Simulation summary

With HSE06@PBE, we obtain for Ba2ZrPbO6 (Fm-3m) a calculated band gap of 3.6 eV.
Calculations on Sb2SSeTe (R3m) ((0001) in-plane biaxial strain of -0.75%) with GW (G0W0@PBE) yield a calculated band gap of 0.7 eV.
Calculations on CoBC (P-6m2) (at 6 GPa) with DFT-PBEsol yield a calculated band gap of 0.0 eV.
With GFN1-xTB (tight binding), we obtain for HfZr3Se8 (P-3m1) (-0.8% biaxial strain in the (0001) plane) (remark: doubtful: it relaxed to a cell whose proportions differ from the given one's by over 8%) a calculated band gap of 0.1 eV.
With PBE+D3(BJ), we obtain for CdZn2S3 (Imm2) ((100) in-plane biaxial strain of +1%) a calculated band gap of 1.4 eV.
Calculations on PdCo (R-3m) (-0.75% biaxial strain in the (0001) plane) with DFT-PBEsol (remark: not the ground state) yield a calculated band gap of 0.0 eV. Experiment gives unstrained Pd0.5Co0.5 (alloy) a band gap of 0 eV (metallic, no gap).
Calculations on Ti2NbMoN4 (P3m1) (+1% uniaxial strain along [1-100]) with DFT-PBE yield a calculated band gap of 0.0 eV.
Calculations on Cs2BiSbO4 (C2) (C2 order with 100% unlike pairs) with HSE06@PBE yield a calculated band gap of 3.3 eV.
With GW (G0W0@PBE), we obtain for O3-sodium cobalt oxide a calculated band gap of 1.9 eV.
Calculations on cubic lanthanum aluminum oxide (Pm-3m) with DFT (LDA) yield a calculated band gap of 3.5 eV. When LaAlO3 (perovskite, R-3c) is measured, the band gap is 5.6 eV.
With HSE06@PBE, we obtain for Ge4Se3Te (Pm) a calculated band gap of 0.8 eV.
With LDA (VWN), we obtain for ordered CdSe0.5Te0.5 (R3m) (remark: doubtful: the gap is so narrow that the bands may be crossed or inverted) a calculated band gap of 0.0 eV.
Calculations on ordered GeSe0.5Te0.5 (R-3m) with HSE06@PBE yield a calculated band gap of 0.6 eV.
With HSE06@PBE, we obtain for PbHf2SiO8 (P2) a calculated band gap of 3.6 eV.
With GLLB-SC, we obtain for Hf2SiN4 (R3m) a calculated band gap of 1.2 eV.
With DFT (LDA), we obtain for HfZr3O8 (P-4m2) a calculated band gap of 4.0 eV.
With DFT (LDA), we obtain for ordered WS0.5Se1.5 (Pmn2_1) ((001) in-plane biaxial strain of -0.75%) a calculated band gap of 0.8 eV.
Calculations on Cu3TeS3Cl (R3m) with WC yield a calculated band gap of 0.7 eV.
Calculations on MnFePd3Ni3 (Pmmm) ([010] axis strained uniaxially by +2.4%) with DFT (LDA) yield a calculated band gap of 0.0 eV.
Calculations on zinc-blende cadmium(II) sulfide with DFT-r2SCAN yield a calculated band gap of 1.5 eV. When it is measured, the band gap is 2.42 eV (sphalerite, 298 K).
With HSE06@PBE, we obtain for beta-BiI (C2/m) (+3.6% biaxial strain in the (100) plane, other dimensions held) a calculated band gap of 0.9 eV. When BiI (C2/m) is measured, the band gap is 0.12 eV (at 316 K, by angle-resolved photoemission, on a single crystal).
With PBE+D3(BJ), we obtain for WMo2VS8 (Imm2) (+1.5% shear, axes [001] and [010]) a calculated band gap of 0.0 eV.
With DFT-PBEsol, we obtain for ZrTi2Si2Ge (Cmmm) (at 10 GPa) a calculated band gap of 0.0 eV.
Calculations on Bi3SbSTe5 (P1) (+2.25% shear strain between [010] and [100]) with HSE06@PBE yield a calculated band gap of 0.6 eV.
With DFT-PBE, we obtain for a sheet of AsSbSeTe2 (lattice fixed to that of ScSbSeTe2) a calculated band gap of 0.6 eV.
With DFT-PBE, we obtain for ordered Sr0.5Ca0.5HfO3 (P4/mmm) a calculated band gap of 3.8 eV.
Calculations on wurtzite GaP (P63mc) with GW (G0W0@PBE) yield a calculated band gap of 1.9 eV. In experiments on GaP (P63mc), the band gap is 2.19 eV (nanostructure, film, 10 K, photoluminescence excitation).
Calculations on LaYAl2O6 (R32) (+1.5% biaxial strain parallel to (10-10), zero out-of-plane strain) with PBE0@PBE (remark: doubtful: the cells may differ in a second way, such as a distortion that only some of them made, so their differences needn't come from the stated change) yield a calculated band gap of 6.9 eV.
With GLLB-SC, we obtain for 4H-silicon carbide a calculated band gap of 3.6 eV. Experimentally, it has a band gap of 3.1 eV (4H, 298 K).
With DFT-r2SCAN, we obtain for PbZn2PSb (P4mm) a calculated band gap of 0.0 eV.
With DFT (LDA), we obtain for ordered Mg0.5Zn0.5F2 (Cmmm) ((001) in-plane biaxial strain of -1.5%) a calculated band gap of 4.8 eV.
With DFT (LDA), we obtain for Sr2AlBiO6 (Fm-3m) (lattice fixed to that of Sr2FeBiO6) a calculated band gap of 0.0 eV.